Simulation summary

Compound	Space group	Case	Theory	Computed band gap [eV]	experiment
monoclinic La₄TeSe₃At₄	Cm	-	optB86b-vdW	2.0	-
orthorhombic Sr₂Bi₂O₇	Imma	-2.4% strain applied along the [001] axis	M06-SX	2.3	-
Hg6ZnS2Se5	R3m	+2.25% shear strain between [0001] and [1-100]	LDA	0.0	-
tetragonal CaScSe₂	P4/mmm	with the lattice vectors of CaYSe₂	HSE06	0.0	-
cubic PtAlGe	F4̄3m	with the lattice vectors of PtAlSn	TPSS	0.0	-
tetragonal CuGa₃P₂Te₂	P4̄m2	-	r²SCAN+D3(BJ)	0.6	-
cubic LiZrPtIn	F4̄3m	-	HSE06	1.4	-
orthorhombic Y₆Zn₃AlGa₂	Immm	+3.6% strain applied along the [001] axis	r²SCAN+D3(BJ)-ATM	0.0	-
orthorhombic BN	Fmm2	+4.5% [100]/[010] shear strain	evGW0@r²SCAN	5.3	unstrained BN (P63/mmc): optical gap = 5.96 eV (deep-UV photoluminescence)
Mg3CdS4	P-43m	-	HSE06	3.8	-
tetragonal Hf₂ZrSiO₈	I4̄2m	with the lattice vectors of Hf₂ZrGeO₈	HSE06	5.8	-
orthorhombic Ca₄AlGa₃O₁₀	Fmm2	-	LDA	2.7	-
orthorhombic NbWSi	Pnma	with the lattice vectors of HfWSi	PBEsol	0.0	-
trigonal V₂Ru	P3̄m1	-	v2-sregTM	0.0	-
orthorhombic NiSi	Pnma	-3% [001] uniaxial strain, lateral dimensions fixed	HSE06	0.0	unstrained NiSi (Pnma): band gap = 0 eV (metallic, no gap)
tetragonal LaMg₂Ag₄	I4/mmm	with the lattice vectors of SrMg₂Ag₄	PBEsol	0.0	-